We ran r2SCAN on MgCu2SiSe3Te (Cm, #8) and found that its V/N is 23.3 A^3/atom. When Mg5In2Ga (I4/mmm, #139) is calculated with PBEsol, the elastic modulus C33 is 68.35 GPa, the elastic modulus C44 is 18.36 GPa, the Poisson's ratio (Voigt–Reuss–Hill average) is 0.295, the longitudinal wave velocity of the polycrystalline aggregate is 4.214 km s⁻¹, the v_t (polycrystal) is 2.273 km s⁻¹ and the elastic-constant Debye temperature T_D is 272.4 K. When Hg3InGa2Te3I3 (P31m, #157) is calculated with r2SCAN+D3(BJ), the formation energy from the elements is -0.46 eV per atom. We ran AM05 on Zr-site Hf (Hf_Zr) in Zr3TiWSi3 (P-6c2, #188) (1 of 12 replaced) and found that its DOS within ~0.4 eV of E_F is 0.605 states/eV per atom. When a neutral Rh vacancy (site 3 of 3) in Rh5Sn (Cmmm) (36-atom cell, Rh-rich) is calculated with BEEF-vdW (remark: doubtful: it includes the strain energy of another functional's geometry), the E_form is 1.35 eV. When O-site S (S_O) (next to 4 Lu) in pyrochlore Lu2Ir2O7 (1 of 28 replaced) is calculated with vdW-DF, the DOS within ~0.4 eV of E_F is 0.433 states/eV per atom. We ran PBEsol on neutral antisite Fe on the Sb sublattice (Fe_Sb) (next to 2 Co and 1 Fe) in FeCoSb4 (P2/m, #10) (24 atoms per supercell) and found that its avg. 1NN radial relaxation around the defect (+ outward, − inward) is -0.095 Å and its largest displacement of a host atom is 0.206 Å. We ran r2SCAN+SOC on WSn3S4Se4 (R3m) and found that its DOS within ~0.4 eV of E_F is 0.401 states/eV per atom. When ZrNi5Al4 (P4/mmm, #123) is calculated with HSE06, the theoretical band-gap energy is 0.00 eV. When a (101) slab of Sc5IrNi4 (P4/mmm, #123) (thickness t = 9.2 Å) is calculated with vdW-DF3-opt2 (remark: doubtful: it includes the strain energy of another functional's geometry), the surface energy is 2.11 J m⁻². We ran SCAN+rVV10 on a neutral vacancy on the Si sublattice (V_Si) (site 4 of 6) in Si8C7Ge (Pmm2, #25) (pure-element reservoirs, 32-atom supercell) (remark: doubtful: it includes the strain energy of another functional's geometry) and found that its E_form is 5.98 eV. When a neutral Sb-on-Se antisite in Sb2SeTe2 (Pnma) (40-atom cell) is calculated with HSE06 (remark: doubtful), the theoretical width of the largest electronic gap close to E_F is 0.471 eV, the theoretical energy gap between occupied and unoccupied states is 0.471 eV and the cell spin magnetic moment is 1 μB. In the lab, undoped Sb2SeTe2 (alloy, R-3m) shows a band gap of 0.24 eV (300 K, infrared transmission). We ran PBEsol on BaIrNiCu (R3m) and found that its DOS within ~0.4 eV of E_F is 0.853 states/eV per atom. We ran v2-sregTM on Pt3Ag (R-3m, #166) and found that its DOS within ~0.2 eV of E_F is 1.153 states/eV per atom and its Fermi velocity averaged over the Fermi surface is 3.971 10⁵ m/s. When a neutral vacancy on the Bi sublattice (V_Bi) in CsNa2Bi (Pmmn, #59) (pure-element reservoirs, 32-atom supercell) is calculated with PBEsol, the E_form is 2.34 eV. When a (100) slab of La8Al2Ge (C2/m, #12) (thickness t = 8.8 Å) is calculated with PBEsol, the work function is 2.96 eV. We ran r2SCAN on a (100) slab of Y3AsS2 (Immm, #71) (thickness t = 3.9 Å) and found that its mean nearest-neighbor separation is 2.634 Å, its slab thickness between the outermost nuclei is 2.507 Å and its minimum distance between any two atoms is 2.614 Å. When Sc4FeZn3 (P4/mmm) is calculated with MACE-MPA-0 (machine-learned potential), the V/N is 17.8 A^3/atom. We ran HSEsol on a thin (10-10)-oriented layer of Mg5Bi (t_film ≈ 8 Å, surface ∥ parent {11-20}_hex, In replacing the outermost Mg) (remark: doubtful) and found that its DOS within ~0.2 eV of E_F is 0.301 states/eV per atom. When ZrSn2S5Se (Cm, #8) is calculated with rVV10 (remark: without LO-TO splitting), the maximum zone-center phonon frequency (no LO-TO splitting) is 314 cm^-1. When TiMo2 (P-3m1, #164) is calculated with r2SCAN+rVV10+SOC, the DOS within ~0.2 eV of E_F is 1.001 states/eV per atom and the Fermi velocity averaged over the Fermi surface is 4.033 10⁵ m/s. When Ca3Pt3Ni2PdGe6 (F222, #22) is calculated with MACE-MPA-0 (machine-learned potential), the B_0 is 87 GPa. When Mg2SnGeO6 (C2/m, #12) is calculated with r2SCAN, the electron effective mass m* is 0.29 mₑ. We ran r2SCAN on CoAg3Al3 (R3m) and found that its DOS within ~0.2 eV of E_F is 0.339 states/eV per atom and its maximum atom-resolved spin moment is 1.731 μB.